Simulation summary

Q: What does r2SCAN meta-GGA give for cubic FeAl (#221) ((001) plane strained biaxially by +1.6%, remaining dimensions unchanged)?
A: The magnetic moment is 1.00 μB/atom.

Task: estimate the HSE06 hybrid DFT result for tetragonal InSb (#123) (Cmmm starting structure).
Answer: calculated band gap 0.00 eV
Experimentally, InSb (zincblende, F-43m) has a band gap of 0.18 eV (298 K).

Q: What does GGA-PBEsol give for orthorhombic Zr$_{3}$NbN$_{4}$ (#65)?
A: The lowest optical phonon at the zone centre (negative if imaginary) is 138.6 cm⁻¹.

Task: estimate the MACE-MPA-0 (machine-learned potential) result for orthorhombic ordered Sn$_{0.25}$Si$_{0.75}$O$_{2}$ (#71).
Answer: lowest optical phonon at the zone centre (negative if imaginary) 26.96 cm⁻¹

Q: What does GGA-PBE give for trigonal CuBiS$_{2}$ (#156) (remark: doubtful)?
A: The mean Fermi velocity is 3.850 10⁵ m/s.

Q: What does GGA-PBE give for rhombohedral Hg$_{2}$BiCl (#160) (under an applied pressure of 0.5 GPa)?
A: The lattice constant a is 4.942 Å, the lattice constant c is 21.07 Å, the density is 7.219 g/cm³, the mean distance to the nearest neighbour is 2.875 Å, the shortest distance from Cl to its first shell of neighbours is 3.008 Å and the longest distance from Cl to its first shell of neighbours is 3.055 Å.

Task: estimate the MS2 result for ceria (CeO$_{2}$) (-2% biaxial strain parallel to (111)) (remark: doubtful).
Answer: electron effective mass 3.41 m_e

Task: estimate the GGA-PBE result for ZnSiO3 (R32) (+2% biaxial strain in the (0001) plane).
Answer: lattice constant a 5.070 Å, lattice constant c 12.78 Å, density 4.955 g/cm³, mean distance to the nearest neighbour 1.869 Å, shortest distance from Si to its first shell of neighbours 1.818 Å and longest distance from Si to its first shell of neighbours 1.872 Å
Experimentally, unstrained ZnSiO3 (amorphous) has a density of 3.86 g/cm³ (glass).

Task: estimate the GGA-PBE result for a two-dimensional (2D) nanosheet of GeS (under an in-plane biaxial strain of -0.5%) (remark: without LO-TO splitting).
Answer: highest zone-center phonon 333 cm-1

Task: estimate the r2SCAN meta-GGA result for a two-dimensional (2D) nanosheet of TiSTe (cell parameters taken from HfSTe) (remark: doubtful).
Answer: electron affinity 4.87 eV

Q: What does CHGNet 0.3.0 (machine-learned potential) give for orthorhombic InGaPSb (#25) (-1.6% biaxial strain parallel to (001)) (remark: doubtful: it relaxed to a cell whose proportions differ from the given one's by over 8%)?
A: The energy relative to the unstrained cell is 1.414 meV/atom and the mean in-plane stress, positive in tension is -0.465 GPa.

Q: What does GGA-PBEsol give for AuCu3Ge4 (P2/m) (+3% uniaxial strain along [100])?
A: The density of states within about 0.2 eV of the Fermi level is 0.354 states/eV per atom, the energy relative to the unstrained cell is 6.214 meV/atom and the uniaxial stress, positive in tension is 4.131 GPa.

Q: What does GGA-PBEsol give for 15R-ZnS (sheared by +6.75% between the [11$\bar{2}$0] and [1$\bar{1}$00] axes)?
A: The hole mass (harmonic mean over directions) is 0.417 m_e, the energy relative to the unstrained cell is 9.241 meV/atom and the shear stress is 2.276 GPa.
In the lab, unstrained ZnS (phase not stated) shows a hole mass of 0.57 m_e (average weighted mass).

Task: estimate the r²SCAN0 result for HfZrGe2O8 (P2).
Answer: calculated smallest direct gap 6.294 eV

Task: estimate the r2SCAN meta-GGA result for δ-WN (P-6m2) (+1.5% uniaxial strain along [11-20]).
Answer: calculated band gap 0.00 eV

Q: What does PBEsol+D3 give for hexagonal AlN (#194) (uniaxial strain ε = +1.5% along [11$\bar{2}$0])?
A: The calculated smallest direct gap is 4.959 eV.
As measured, AlN (F-43m) has a smallest direct gap of 5.93 eV (film, spectroscopic ellipsometry).